Pt2GeSi, (010) film, about 12 Å thick (on the ordered crystal's own axes), with Pd for the outermost Ge / GGA-PBEsol / density of states within about 0.2 eV of the Fermi energy 0.321 states/eV per atom
α-Si3N4 (P31c), Sb substitutional on Si (site 2 of 2), 1 in every 12 substituted / PBE+D3 (remark: doubtful: it includes the strain energy of another functional's geometry) / energy of substitution 7.17 eV
TiP-type HfAs (P63/mmc), (11-20) surface, 3.8 Å film / GGA-PBEsol / calculated VBM–CBM gap 0.00 eV
NaSbTe2 (11-20) surface (P3m1), 10.4 Å thick layer / r2SCAN meta-GGA (remark: doubtful: the cells may differ in a second way, such as a distortion that only some of them made, so their differences needn't come from the stated change) / calculated VBM–CBM gap 0.79 eV [measured: bulk NaSbTe2 (alloy, Fm-3m): band gap 0.47 eV]
WSTe, two-dimensional crystal / r²SCAN+D3(BJ) / mean 2D Young's modulus 121.8 N/m
ordered Zr0.5Ti0.5 (C2/m) / WC / calculated VBM–CBM gap 0.00 eV
beta-brass (CuZn) (Pm-3m), (110) surface, 10.5 Å film / GGA-PBE / density of states within about 0.2 eV of the Fermi energy 0.363 states/eV per atom
HfZrTiN3 (Imm2), neutral N vacancy (site 3 of 3), 30-atom simulation cell, with respect to the elemental phases / GGA-PBE (remark: doubtful: it includes the strain energy of another functional's geometry) / energy of formation 3.47 eV
Pb5SnO6 (Pm) / rVV10 / average electron effective mass 0.30 m₀
TiNbO4 (100) surface (I-4m2), 3.9 Å thick layer / GGA-PBEsol / work function 3.96 eV
hcp Ru (P63/mmc), (0001) surface, 10.6 Å film / GGA-PBE / density of states within about 0.2 eV of the Fermi energy 1.061 states/eV per atom
T′-Nd2CuO4 / GGA-PBE / density of states within about 0.2 eV of the Fermi energy 1.428 states/eV per atom / spin polarization near the Fermi level 94.40 % / largest local spin magnetic moment μ_spin 2.793 Bohr magnetons [measured: ordered moment 1.3 μB (for Nd, roughly, at 0.4 K, by neutron scattering, on a single crystal)]
SbSeBr (Pnma), neutral antisite Br on the Se sublattice, 24-atom supercell / PBE+D3(BJ) / mean outward displacement of first-shell atoms from the defect site 0.158 Å / largest displacement magnitude among host-lattice atoms 0.375 Å
CuPt-ordered In2PAs (R3m), (11-20) surface, 4.2 Å film / HSE06 hybrid DFT / calculated VBM–CBM gap 2.30 eV
ordered Hf0.5Zr0.5N (P4/mmm), O substitutional on N (next to 4 Hf and 2 Zr), 1 in every 16 substituted / GGA-PBEsol / energy of substitution -1.12 eV
alpha-quartz GeO2 (0001) surface, 7.6 Å thick layer / HSE06@PBE / EA 5.08 eV
TaW, (100) surface slab, ca. 8 Å thick / GGA-PBE / density of states within about 0.2 eV of the Fermi energy 1.037 states/eV per atom
CdMgZn2Te4 (Pm) / rev-vdW-DF2 (remark: doubtful: it includes the strain energy of another functional's geometry) / E_f -0.50 eV/atom
Hf2TiCN2 (P3m1) / GGA-PBE / density of states within about 0.4 eV of the Fermi energy 0.309 states/eV per atom
CoCu3 (Pm-3m) / GGA-PBEsol / lowest optical phonon frequency at Γ (imaginary shown as negative) 177.6 1/cm
HfZrS2Se2 (P-3m1), neutral antisite S on the Se sublattice, 24-atom simulation cell, with respect to the elemental phases / SevenNet-l3i5 (machine-learned potential) (remark: doubtful: it includes the strain energy of another functional's geometry) / energy of formation -0.39 eV
In3PAsSb (11-20) surface (P3m1), 6.6 Å thick layer / HSEsol / calculated VBM–CBM gap 1.03 eV
orthorhombic PtGe (001) surface, 12.3 Å thick layer / GGA-PBE / surface energy σ 1.10 J m⁻²
lacunar spinel GaNb4Se8, neutral Se vacancy (4-fold site), 26-atom supercell / GGA-PBEsol (remark: doubtful) / density of states within about 0.4 eV of the Fermi energy 0.429 states/eV per atom